DFT results

Compound	Symmetry	Method	Theoretical band gap [eV]	observed
BaCuSbSe3	Cmcm	DFT-HSE06	1.15	-
SrNaP	Pnma, #62	DFT-HSE06	2.11	-
K3P4F3	P2/m	DFT-HSE06	1.24	-
Ag2KPS4	I-42m, #121	GW (G₀W₀@r²SCAN)	2.49	band gap 2.92 eV (powder, optical absorption edge)
TlK3F6	Pn-3, #201	DFT-HSE06	5.79	-
lanthanum(III) tungstate	Pbcn, #60	DFT-HSE06	6.21	-
lithium zinc silicate	Pmn21, #31	GW (G₀W₀@r²SCAN)	7.23	-
Ga2Se5	P21	DFT-HSE06	2.10	-
rubidium periodate	I41/a, #88	DD-r²SCANH with spin-orbit coupling	7.13	-
Cs2GeV2O8	P-3, #147	DFT-HSE06	4.79	-
BGGS	P1, #1	DFT-HSE06	3.76	BaGa2GeS6 (trigonal, R3): band gap 3.26 eV
HfMnCu2S4	Pm, #6	r²SCAN+rVV10	0.76	-